First-principles data

L12 Pt$_{3}$Sn | MACE-MPA-0 (machine-learned potential) | mean atomic volume 16.7 Å^3/atom [observed: volume 16.00 Å³/atom (diffraction)]
C12 Li1 Zn1 (space group P6/mmm, hexagonal) | PBEsol | mean atomic volume 11.7 Å^3/atom
SiC (space group P3m1) | LDA | mean atomic volume 10.6 Å^3/atom [observed: SiC (R3m): volume 10.33 Å³/atom (diffraction)]
C2 Si1 Zr1 (space group P3m1, trigonal) | SevenNet-0 (machine-learned potential) | mean atomic volume 13.3 Å^3/atom